| Compound | Space group | Case | Theory | Remark | Result | experimental value |
|---|---|---|---|---|---|---|
| Ba₄As | R-3m | La(Ba) (12-fold site), 1 in 28 | DFT (r2SCAN) | - | a-axis length 9.256 angstrom; cell length c 11.33 angstrom; mean dopant–neighbour distance over the 12 closest atoms 4.520 angstrom; atomic volume change ΔΩ/Ω0 -0.970 % | - |
| Ca3Pt2Rh2Ge4 | Immm | neutral Pt vacancy, 33-atom cell, from the pure elements | hybrid DFT (HSE06) | doubtful: it includes the strain energy of another functional's geometry | E_f 2.21 eV | - |
| ScAlTiO₅ | Cmc2₁ | Cl(O) (site 1 of 5), 1 in 30 | DD-RSH-CAM | doubtful | theoretical largest eigenvalue gap in the neighborhood of the Fermi level 4.063 eV | - |
| Fe₆ZrGe₄(0001) surface | R-3m | 6.6 Å film | DFT (LDA) | not the ground state; doubtful: it includes the strain energy of another functional's geometry | surface energy 1.99 J/m^2 | - |
| TiNi₃Zn₂ | P4/mmm | - | MACE-MPA-0 (machine-learned potential) | without LO-TO splitting | ω_max(Γ) 226 1/cm | - |
| KFeTi2O6 | C2/c | S substituting for O (site 3 of 3), 1 in 24 | vdW-DF2 | not the ground state | total spin moment ms of the cell 20.01 Bohr magnetons; maximum atom-resolved spin moment 3.778 Bohr magnetons | - |
| Cr2Co5Ir | I4/mmm | - | DFT (r2SCAN) | doubtful: the cell and its end members may not have kept one structure | mixing enthalpy with respect to Pm-3m CrIr₃ and Pm-3m CrCo₃ -14.44 meV/atom | - |
| Sc₂InAl₃N₆ | Pmm2 | Hg(Al) (site 3 of 3), 1 in 12 | OFR2 | doubtful: it includes the strain energy of another functional's geometry | energy of substitution 6.89 eV | - |
| WPtCu | P4/nmm | (100) surface, 6.9 Å film | hybrid DFT (HSE06) | - | work function Φ 4.67 eV | - |
| ZrCu3 | P63/mmc | (0001) surface, 8.4 Å film | hybrid DFT (HSE06) | - | average DOS within approximately ±0.2 eV of the Fermi level 0.609 states/eV per atom | - |
| Pd₃S₂(10-11) surface | R32 | 17.5 Å film | hybrid DFT (HSE06) | - | theoretical band gap Eg 0.00 eV | - |
| D022 VAl3 | - | bismuth-for-aluminum substitution (site 1 of 2), site fraction 1/27 | DFT (LDA) | doubtful: it includes the strain energy of another functional's geometry | energy of substitution 3.20 eV | - |
| Fe₃Co₂Ni₇ | Pm | - | hybrid DFT (HSE06) | - | average DOS within approximately ±0.4 eV of the Fermi level 0.197 states/eV per atom; spin polarization ratio near the Fermi energy -3.09 %; maximum atom-resolved spin moment 3.391 Bohr magnetons | - |
| PtCu₈(001) surface | I4/mmm | 3.6 Å film | PET-MAD-S 1.6 (machine-learned potential) | - | surface energy 1.81 J/m^2 | - |
| La₂CoCrO₆ | R-3 | neutral Va(La), 40-atom cell, from the pure elements | hybrid DFT (HSE06) | doubtful: it includes the strain energy of another functional's geometry | E_f 11.41 eV | - |
| YAlC | Cmcm | - | PET-OMAD-S (machine-learned potential) | - | volume per atom 15.9 Å^3/atom | - |
| Ba3YNb2O9 | P-3m1 | neutral Nb vacancy, 30-atom cell | DFT (r2SCAN) | - | average DOS within approximately ±0.4 eV of the Fermi level 0.705 states/eV per atom | - |
| Ti₂VMo₂(0001) surface | R-3m | 4.5 Å film | DFT (PBEsol) | - | surface energy 2.39 J/m^2 | - |
| Y₂NbIr₃ | P6₃/mmc | Ta(Nb), 1 in 6 | TM | doubtful: it includes the strain energy of another functional's geometry | energy of substitution -0.20 eV | - |
| BeHg₃Te₂S₂ | Amm2 | - | DFT (r2SCAN) | - | average nearest-neighbor distance around S (CN = 4) 2.525 angstrom | - |
| Pt₅InBi | P4/mmm | - | hybrid DFT (HSE06) | - | average DOS within approximately ±0.4 eV of the Fermi level 0.214 states/eV per atom | - |
| HfZr₂Fe₂Co₇ | C2 | - | DFT (r2SCAN) | - | volume per atom 13.5 Å^3/atom | - |
| YZrSb | I4/mmm | - | DFT (r2SCAN) | - | a-axis length 4.276 angstrom; cell length c 16.66 angstrom | a = 4.245 Å (powder X-ray diffraction) |
| CrRh3 | P63/mmc | - | DFT (PBEsol) | doubtful | total magnetic moment per atom 0.11 μ_B/atom | - |